Calculated properties

When KAl(CO3)2 (space group R-3m, No. 166) (ISPIN = 1) is calculated with DFT-r2SCAN, the bulk modulus is 74 GPa. When CaIrGe (space group Pnma, No. 62) is calculated with DFT-r2SCAN, the net magnetic moment is 0.00 μB/atom. When Tc2AlSi (space group P4mm, No. 99) is calculated with DFT-r2SCAN, the formation energy is -0.43 eV/atom. When Rb2La2ZnTe5 (space group Cmcm, No. 63) is calculated with r²SCAN+rVV10, the computed least direct gap is 2.05 eV. When Lu2Ni6Zn11 (space group R32, No. 155) is calculated with DFT-r2SCAN, the net magnetic moment is 0.00 μB/atom. When Sc2Ni3Be14 (space group R-3m, No. 166) is calculated with DFT-PBE, the volume is 10.0 Å³/atom. When Tl2PbCdTe4 (space group I-42m, No. 121) is calculated with HSEsol, the volume is 32.0 Å³/atom. We ran DFT-PBEsol on thortveitite-type Cu2As2O7 and found that its volume is 12.5 Å³/atom. Experimentally, Cu2As2O7 (C2/c) has a volume of 12.40 Å³/atom (293 K, diffraction). When CuWO3F2 (space group Cc, No. 9) is calculated with DFT-r2SCAN, the formation energy is -2.10 eV/atom. When BeMnF4 (space group Cmcm, No. 63) is calculated with DFT-r2SCAN, the computed least direct gap is 3.81 eV. When TlInO2F2 (space group Fdd2, No. 43) is calculated with DFT-r2SCAN, the formation energy is -1.84 eV/atom. We ran DD-RSH-CAM with spin-orbit coupling on LaOF (space group P-62m, No. 189) and found that its computed band gap is 5.63 eV. We ran LAK on anticotunnite Mg2Si and found that its density is 2.21 g/cm³, its energy above competing phases is 110 meV/atom and its states at Fermi level is 0.09 per eV per atom. Experimentally, Mg2Si (cubic, Fm-3m) has a density of 1.94 g/cm³ (298 K). When Sr2ZrTiO6 (space group Fm-3m, No. 225) is calculated with an optimally tuned hybrid with spin-orbit coupling, the computed band gap is 4.51 eV. We ran DFT-r2SCAN on InBF4 (space group Pnma, No. 62) and found that its volume is 15.4 Å³/atom. Experimentally, InBF4 (Pnma) has a volume of 16.09 Å³/atom (diffraction). We ran DFT-HSE06 on Sr3NCl3 (space group Pm-3m, No. 221) and found that its computed band gap is 2.10 eV. When CaBi2Te4 (space group R-3m, No. 166) is calculated with DFT-HSE06, the computed band gap is 1.24 eV. We ran DFT-r2SCAN on imiterite (Ag2HgS2) (space group P21/c, No. 14) (ISPIN = 1) and found that its density is 7.69 g/cm³ and its cohesive energy is 2.59 eV/atom. Experimentally, Ag2HgS2 (imiterite, P21/c) has a density of 7.85 g/cm³. When PtCOCl2 (space group I-4m2, No. 119) is calculated with r²SCAN+D4, the computed band gap is 2.73 eV. We ran DFT-r2SCAN on Ba2AgWO6 (space group I4/mmm) and found that its net magnetic moment is 0.06 μB/atom. When TlAu3S2 (space group P-3m1, No. 164) is calculated with DFT-HSE06, the computed least direct gap is 2.01 eV. When NaNi2SbO6 (space group R3, No. 146) is calculated with DFT-PBE, the net magnetic moment is 0.00 μB/atom. When La3Sb2Te (space group Immm) is calculated with DFT-r2SCAN, the volume is 34.9 Å³/atom. We ran r²SCAN+U, with Eu²⁺ and U = 5 eV on Eu2SbI (space group R-3m, No. 166) and found that its position of the lowest empty 4f level by r2SCAN+U is 9.0 eV and its position of the highest filled 4f level by r2SCAN+U is -1.5 eV. When NdZn2Sn2As4 (space group R-3m) is calculated with the learned potential PET-OMat, at its own relaxed structure and not DFT's, the volume in a learned potential, at its own relaxed structure is 25.40 Å³ per atom, the formation energy in a learned potential, at its own relaxed structures is -0.418 eV per atom and the energy above rivals in a learned potential, at its own relaxed structures is 39 meV per atom. We ran HSE06 with spin-orbit coupling on Cs2Ag2ZrTe4 (space group C222, No. 21) and found that its excess of the least direct gap over the band gap by HSE06 with spin-orbit coupling is 0.33 eV and its narrowing of HSE06's band gap by spin-orbit coupling is 0.03 eV. We ran DFT-r2SCAN on Cs5Zr2Br2F11 (space group C2/m, No. 12) and found that its volume is 27.4 Å³/atom. When Ba5Ca2Th2O11 (space group I4/mmm, No. 139) is calculated with DFT-r2SCAN, the volume is 18.2 Å³/atom. When NbPtAl (space group Pnma, No. 62) is calculated with DFT-r2SCAN, the density is 10.97 g/cm³, the energy above competing phases is 55 meV/atom, the cohesive energy is 5.99 eV/atom and the states at Fermi level is 0.28 per eV per atom. When LuAsO4 (space group P2/c, No. 13) is calculated with DFT-HSE06, the computed least direct gap is 4.53 eV, the density is 7.89 g/cm³ and the energy above competing phases is 195 meV/atom. We ran DFT-r2SCAN on Rb3AsSe4 (space group Pnma, No. 62) and found that its electronic permittivity by r2SCAN is 4.25. When GdCrO3 (space group Pnma) is calculated with PBE+U, the density is 7.41 g/cm³. As measured, GdCrO3 (Pnma) has a density of 7.662 g/cm³ (perovskite, from unit-cell volume).